Computed values

At the r²SCAN level, Ca₆S₅Se (C2/m) shows a minimum first-shell coordination distance d_min of Se of 2.912 angstrom and a longest Se–X distance (X = first-shell neighbor) of 2.916 angstrom. According to HISS, CsNaK₂I₄ (P2/m) has a V/N of 45.9 Å3/atom. According to GGA-PBEsol, HgMg₄STe₄ (R3m) (remark: without LO-TO splitting) has a highest Γ-point phonon frequency of 355 cm-1. According to DD-r2SCANH, scheelite-type ZrGeO₄ has a theoretical bandgap energy of 6.70 eV. At the DD-RSH-CAM level, BaS3 (Aea2) shows a theoretical bandgap energy of 2.81 eV. In the lab, BaS3 (P-421m) shows a band gap of 2.51 eV (nanostructure, diffuse reflectance). According to r²SCAN, ScGa2AlN4 (Pmm2) (remark: doubtful) has a hole conductivity effective mass (directional harmonic mean) of 1.365 mₑ. According to r²SCAN, FrYSe₂ (R-3m) (remark: without LO-TO splitting) has a highest Γ-point phonon frequency of 202 cm-1. According to r²SCAN, SbSO (I4/mmm) (-2% uniaxial strain along [110]) (remark: doubtful: the average over energy may be far from the value at the Fermi level itself, and can even change the other way) has a near-Fermi-level density of states (DOS, window half-width ≈ 0.2 eV) of 0.048 states/eV per atom. According to r²SCAN, K₄Cu₄SeS₃ (Imm2) (+2.4% biaxial strain in the (010) plane) has an E_strained − E_unstrained of 10.67 meV atom⁻¹ and an average in-plane normal stress (+ tensile, − compressive) of 3.069 GPa. At the r²SCAN level, Nb₂Cu (P2₁/m) (remark: without LO-TO splitting) shows a highest Γ-point phonon frequency of 231 cm-1. According to r²SCAN, Ba₃BPO₃ (P6₃/mmc) has a V/N of 22.4 Å3/atom. In the lab, it shows a volume of 22.13 Å³/atom (diffraction). According to PET-OMAD-S (machine-learned potential), Y₂Tl₂SSe₃ (P3m1) (remark: without LO-TO splitting) has a highest Γ-point phonon frequency of 259 cm-1. At the LAK level, Ga₂In₂AsSb₃ (R3m) (remark: doubtful: it includes the strain energy of another functional's geometry) shows a formation energy of -0.26 eV atom⁻¹. At the PBEsol on HSE06 bands + spin-orbit coupling level, CdZnSeTe (R3m) (+0.8% biaxial strain in the (10-10) plane) shows a one-third of the trace of the electron mobility tensor at 300 K of 846.8 cm2/V·s, an electron mobility μn (avg. in strained plane, T = 300 K) of 850.6 cm2/V·s, an electron mobility μ⊥ (perpendicular to the strained plane, T = 300 K) of 839.2 cm2/V·s, a 300 K hole mobility μp, avg. over crystal directions of 134.7 cm2/V·s, a mean in-plane hole mobility at 300 K (plane of strain) of 96.86 cm2/V·s and a μh,⊥ (⊥ to strained plane, T = 300 K) of 210.4 cm2/V·s. At the HISS level, CoAl₂Cu (P4/mmm) (remark: doubtful) shows a V/N of 12.4 Å3/atom. At the r2SCAN+rVV10 level, PbB₂HfO₆ (R-3) shows a hole conductivity effective mass (directional harmonic mean) of 1.606 mₑ. According to GGA-PBEsol, Mg₂CdZnSe₄ (R3m) has a theoretical bandgap energy of 1.23 eV. According to LDA, Ca₆HfSe₈ (Fm-3m) has a formation energy of -1.94 eV atom⁻¹. At the r²SCAN level, MgGe₂ (R-3m) shows a density of 4.548 g cm⁻³, an average distance from each atom to its closest neighbor of 2.648 angstrom, a lattice parameter a of 3.916 angstrom, a cell parameter along the c axis of 13.99 angstrom and a ⟨d⟩ from the Ge site to its 3 NNs of 2.542 angstrom. According to HLE17, K₃SbS₃ (R3m) (remark: doubtful) has a hole conductivity effective mass (directional harmonic mean) of 4.862 mₑ. According to LC-ωPBE, Sr3V2O8 (R-3m) (-1.5% biaxial strain in the (10-10) plane) has a theoretical bandgap energy of 10.82 eV. Experimentally, unstrained Sr3V2O8 (rhombohedral, R-3m) has an optical gap of 3.85 eV (fundamental absorption boundary, optical absorption). According to PET-MAD-S 1.6 (machine-learned potential), Pt₂SSe₂Te (P3m1) (remark: doubtful: it includes the strain energy of another functional's geometry) has a formation energy of -0.42 eV atom⁻¹. According to LAK, TiRuZnSn (I-4m2) has a V/N of 16.5 Å3/atom. At the GGA-PBEsol level, Cs2AlF5 (P4/mmm) shows a hole conductivity effective mass (directional harmonic mean) of 3.839 mₑ, a Hill shear modulus of 16.33 GPa, an aggregate Young's modulus Y (VRH) of 41.14 GPa, an elastic stiffness c11 of 49.97 GPa and an elastic stiffness c12 of 6.12 GPa. According to PET-OMAD-S (machine-learned potential), CsKH₄N₂ (Pm) has a V/N of 15.9 Å3/atom. At the MACE-MPA-0 (machine-learned potential) level, B3 MgSe shows a total energy per atom referenced to the wurtzite (B4) structure of 1.82 meV atom⁻¹. At the r2SCAN+D3(BJ)-ATM level, diamond (C) (+1.12% shear strain between [001] and [110]) shows a static k value of 5.8. When C (diamond, Fd-3m) is measured, the static permittivity is 5.5 (undoped). At the r²SCAN level, GaAl4BAs6 (Cm) (remark: doubtful) shows a static k value of 11.2. At the vdW-DF-cx level, YTaGe (P4/nmm) shows a V/N of 20.6 Å3/atom. At the HISS level, LaNi₂Ge (R-3m) (remark: doubtful: the average over energy may be far from the value at the Fermi level itself, and can even change the other way) shows a near-Fermi-level density of states (DOS, window half-width ≈ 0.2 eV) of 0.464 states/eV per atom. At the LDA level, Hf₂Si (I4/mcm) shows a V/N of 17.8 Å3/atom. At the HSE level, ZrAl3-type Pd₃In (-2% biaxial strain in the (100) plane) shows a lowest Γ-point phonon frequency excluding acoustic modes (imaginary reported as negative) of 99.48 cm-1.